DFT results

BLaPtRh2 in P4/mmm, No. 123, at the lattice parameters of YRh2PtB; r²SCAN-L; density of states within about 0.2 eV of the Fermi level: 0.180 states/eV per atom
rock salt BrNa in Fm-3m, No. 225, uniaxial strain ∥ [110]: +2%, transverse dimensions constant; DFT (r2SCAN); hole mass (harmonic mean over directions): 1.143 m_e; energy relative to the unstrained cell: 1.103 meV/atom; uniaxial stress, positive in tension: 0.795 GPa
O6PbSb2Sn in R3, No. 146; B1WC; volume: 18.5 Å³/atom
tetragonal O3PbTi in P4mm, No. 99, applied [100]–[001] shear of +1.2%; PBEsol on HSE06 bands+SOC; hole mobility at 300 K (mean over directions): 61.16 cm²/(V s)
K3VS2Se2 in Cmm2; DFT (r2SCAN); mean electron effective mass: 3.87 m_e
ordered ZnTe0.75Se0.25 in Amm2, No. 38; DFT-PBEsol; volume: 27.9 Å³/atom
ordered GaP0.8Sb0.2 in Cm, No. 8; DFT-PBEsol; mean electron effective mass: 0.25 m_e
Al2GaN3 in P4/nmm, No. 129, under biaxial strain of +2.4% in the (110) plane, other dimensions fixed; DD-RSH-CAM; theoretical smallest direct gap: 3.919 eV; vs experiment: Al2GaN3 (alloy, P63mc): band gap = 4.87 eV (film, optical transmittance and reflectance)
ordered Mg0.5Hg0.5Se in P-4m2, No. 115, (001) in-plane biaxial strain of +1.2%; DFT (r2SCAN); lattice constant a: 4.367 Å; lattice constant c: 5.870 Å; density: 5.678 g/cm³; mean distance to the nearest neighbour: 2.606 Å; shortest distance from Se to its first shell of neighbours: 2.579 Å; longest distance from Se to its first shell of neighbours: 2.685 Å
Mg2AsN3 in Cmc21; DFT (LDA); mean electron effective mass: 0.29 m_e
ordered MgZn0.5Cd0.5PtO4 in Imm2, No. 44, -0.5% [010] uniaxial strain; DFT-PBEsol; lowest optical phonon at the zone centre (negative if imaginary): 107.4 cm⁻¹
AgPt6Sb in Fm-3m, No. 225; DFT (r2SCAN); volume: 16.1 Å³/atom
Ag2BiGaS4 in I-4, No. 82, at the lattice parameters of Ag2BiGaSe4; RS-DDH+SOC; theoretical band gap: 1.87 eV
Ag3BaSc2 in P4/mmm, No. 123, at the lattice parameters of BaY2Ag3; hybrid DFT (HSE06); theoretical band gap: 0.00 eV
AgGeInS3Te in P1, No. 1; DFT (r2SCAN); bulk modulus: 32 GPa
Mg3O8V2 in Cmce, No. 64, (100) in-plane biaxial strain of +1.5%; DSH; theoretical band gap: 6.77 eV; vs experiment: unstrained Mg3O8V2 (Cmce): optical gap = 3.85 eV (fundamental absorption boundary, optical absorption)
CdCu2SeSnTe3 in Cm, No. 8, -3% [010] uniaxial strain; HISS (remark: doubtful); theoretical smallest direct gap: 1.072 eV
Cd4STe3 in Amm2; DFT (LDA) (remark: doubtful: the gap is so narrow that the bands may be crossed or inverted); theoretical band gap: 0.13 eV
MgS2SeZn2 in I-4m2, No. 119, applied [110]–[001] shear of +1.5%; PET-MAD-S 1.6 (machine-learned potential); mean lattice thermal conductivity at 300 K: 13.36 W/(m K); lattice thermal conductivity across the c axis at 300 K: 14.64 W/(m K); mean lattice thermal conductivity at 300 K with a single isotope of each element: 13.89 W/(m K)
HfNb2S6 in P-31m, No. 162; rVV10; bulk modulus: 45 GPa
ordered GaP0.5As0.25Sb0.25 in P-4m2, No. 115; sX-LDA; theoretical smallest direct gap: 0.849 eV
ordered KLiSe0.5Te0.5 in P4mm, No. 99; DFT (LDA); bulk modulus: 27 GPa
PdFeOTe in P4/nmm; LDA+U; theoretical band gap: 0.00 eV
LaSc2In3 in P4/mmm; WC; density of states within about 0.2 eV of the Fermi level: 0.670 states/eV per atom
MoSi2Ti3 in Cmmm, No. 65; hybrid DFT (HSE06) (remark: doubtful: it includes the strain energy of another functional's geometry); formation energy: -0.60 eV/atom
AlLiPdZr in F-43m, No. 216; PET-MAD-S 1.6+D3(BJ) (machine-learned potential) (remark: without LO-TO splitting); highest zone-center phonon frequency: 401 cm-1
AsGa2InP2 in I-4m2, No. 119, at 6 GPa; hybrid DFT (HSE06); theoretical band gap: 1.98 eV
InPS3Se in P1, -3% uniaxial strain along [001]; HISS; theoretical smallest direct gap: 3.749 eV
ordered CuIn0.5Ga0.5Te2 in I-4, No. 82; r²SCAN+D3(BJ) (remark: doubtful); static dielectric constant: 13.6
Mg4HfSnO8 in F-43m; DFT-PBEsol; volume: 11.3 Å³/atom
Ga3MnNi4 in R-3m, No. 166; PET-OMat-S (machine-learned potential) (remark: without LO-TO splitting); highest zone-center phonon frequency: 235 cm-1
GaI4In2Na in P2/m, No. 10, +0.75% [001] uniaxial strain; hybrid DFT (HSE06); theoretical smallest direct gap: 1.920 eV